First-principles data

Within M11, neutral O in an interstitial position in ordered Si0.5Sn0.5 (Pmm2) (24-atom simulation cell) is found to have a calculated maximum bandgap in the neighbourhood of the Fermi energy of 5.340 eV and a calculated E_LUMO − E_HOMO of 5.340 eV.
Within PET-OMat-S (machine-learned potential), Hf4Zr2AlAs2 (Amm2) is found to have a compression modulus of 123 GPa.
A Pb dopant on a Si site (9-fold site) in ScRh3Si7 (R-3c) (1 of 28 replaced) was studied in vdW-DF2, where its electronic DOS in a window of about ±0.4 eV centered on the Fermi energy equals 0.244 states/eV per atom.
Within HSE06, the (001) surface of BaPt4In6 (I-42m) (10.0 Å film) is found to have a work function φ of 4.04 eV.
ScMnSi (P4/nmm) was studied in HSE06, where its net magnetization equals 1.02 μB/atom.
A slab model of the (11-20) surface of K2CuCoH6 (about 11 Å thick, orientation given in the ordered crystal's axes, with bromine in place of the outermost hydrogen) was studied in LDA, where its VBM depth below vacuum equals 5.44 eV.
Pb4CdS5 (Immm) was studied in HSE12s, where its calculated bandgap energy equals 0.98 eV.
A neutral missing O atom (next to 1 Ga and 1 Ge) in Sr3Ga3Ge2TaO14 (P321) (46-atom simulation cell) was studied in HSE06, where its calculated maximum bandgap in the neighbourhood of the Fermi energy equals 4.615 eV and its calculated E_LUMO − E_HOMO equals 4.615 eV.
Within r2SCAN+D3(BJ), ordered Mg0.5Zn0.5O (P63mc) is found to have a calculated maximum bandgap in the neighbourhood of the Fermi energy of 2.271 eV and a calculated E_LUMO − E_HOMO of 2.271 eV. When Mg0.5Zn0.5O (alloy, P63mc) is measured, the band gap is 4.5 eV (film).
the Ba3Al4 (010) surface (Immm) (12.7 Å slab) was studied in GGA-PBEsol, where its mean nearest-neighbour distance equals 2.961 Å, its extent of the slab's atomic coordinates along the surface normal equals 9.913 Å and its closest atom–atom distance equals 2.571 Å.
A sheet of InGa3Se3S (Pm) (2 layers) was studied in HSE06+D3, where its mean nearest-neighbour distance equals 2.431 Å, its thickness excluding van der Waals radii equals 13.28 Å and its average spacing between neighboring layers equals 8.247 Å.
Within r2SCAN-L, a neutral missing Se atom (next to 2 Cd, 1 Mg and 1 Zn) in MgCdZnSe3 (Cm) (36-atom supercell, referenced to the pure elements) (remark: doubtful: it includes the strain energy of another functional's geometry) is found to have a defect formation energy of 2.95 eV.